sulvanite Cu$_3$VS$_4$ (#215) was studied in DD-r²SCANH with spin-orbit coupling, where its calculated bandgap equals 2.12 eV. Experimentally, Cu3VS4 (P-43m) has a band gap of 1.3 eV (infrared absorption edge).

Within HSE06, B2 Cd2 O5 (#5) is found to have a calculated bandgap of 3.99 eV.

Within r²SCAN+rVV10, Br1 Ir3 Se5 (#8) is found to have a calculated bandgap of 0.38 eV.

Within r2SCAN, Ac1 Na3 O3 (#221) is found to have a calculated bandgap of 0.80 eV.

Within HSE06, K2PtCl6-type Rb$_2$ZrCl$_6$ is found to have a calculated bandgap of 4.84 eV.

Within vdW-DF-cx, Cu2 Na1 Se4 Ta1 (#121) is found to have a calculated bandgap of 1.55 eV.

Within GW (G₀W₀@r²SCAN), N2 Na1 Nb1 (#166) is found to have a calculated bandgap of 1.79 eV.

Within r2SCAN, Ba1 O11 Ta2 V2 (#166) is found to have a calculated bandgap of 3.08 eV. In experiments on it, the band gap is 2.36 eV (powder, UV-vis diffuse reflectance).